Computed values

According to r2SCAN+SOC, orthorhombic CdHg₂SeTe₂ (space group Cmc2₁) (remark: doubtful: it includes the strain energy of another functional's geometry) has an E_f of -0.37 eV atom⁻¹.
According to hybrid DFT (HSE06), monoclinic SnSiGeSe₆ (space group C2) has an E_f of -0.36 eV atom⁻¹.
At the SOGGA11 level, monoclinic Zr₅Ta₃Co₂Ni₂ (space group Cm) (remark: doubtful: it includes the strain energy of another functional's geometry) shows an E_f of -0.24 eV atom⁻¹.
According to PET-OMat-S (machine-learned potential), cubic Cs₂InBiI₆ (space group Fm3̄m) has an E_f of -1.04 eV atom⁻¹.
At the DFT (r2SCAN) level, hexagonal Y₃Pt₂AuZn₃ (space group P6̄2m) shows an E_f of -0.95 eV atom⁻¹.
According to DFT (PBEsol), monoclinic Cd₃S₂Se (space group Cc) has an E_f of -0.60 eV atom⁻¹.
At the DFT (PBEsol) level, orthorhombic InCuSnS₃ (space group Ama2) shows an E_f of -0.41 eV atom⁻¹.
At the MACE-MPA-0 (machine-learned potential) level, PdAgO2 (space group P2/m) shows an E_f of -0.42 eV atom⁻¹.
At the WC level, wolframite-type magnesium molybdate (space group P2/c) (remark: doubtful: it includes the strain energy of another functional's geometry) shows an E_f of -2.34 eV atom⁻¹. Measurements on MgMoO4 (C2/m) find a formation enthalpy of -1400 kJ/mol (298 K, Kubaschewski's thermochemical tables).
According to vdW-DF3-opt1, monoclinic Ca₂Pd₂Bi (space group C2/c) (remark: doubtful: it includes the strain energy of another functional's geometry) has an E_f of -0.77 eV atom⁻¹.
According to r2SCAN+D3(BJ), tetragonal CaMg₅La₄ (space group P4/mmm) has an E_f of -0.11 eV atom⁻¹.
According to DFT (LDA), tetragonal ordered In₀.₁₂₅Ga₀.₈₇₅ (space group I4/mmm) (remark: doubtful: it includes the strain energy of another functional's geometry) has an E_f of 0.08 eV atom⁻¹.